First-principles data

Bi2Ag2Ca(001) slab [P4/nmm]; r2SCAN (remark: on (001), N next to Ag and Ca, H to Bi and Ca); dissociative adsorption barrier of gas-phase NH3 (r2SCAN): 1.43 eV; E_a(NH3* dissociation, r2SCAN): 1.80 eV; r²SCAN transition state energy for dissociative chemisorption of NH3: 1.428 eV; adsorption energy ΔE_ads of NH3 dissociated into neighboring fragments, calculated with r2SCAN: 1.32 eV
RhSc6Te2 [P-62m]; r2SCAN+rVV10; theoretical electronic band gap: 0.00 eV; vs experimental value: band gap 0 eV (a metal, no gap)
Y5PbTe4 [I4/m]; r2SCAN+rVV10; V/N: 29.4 Å^3/atom
AlCdAgTe3 [I-42d]; HSE06; theoretical electronic band gap: 1.74 eV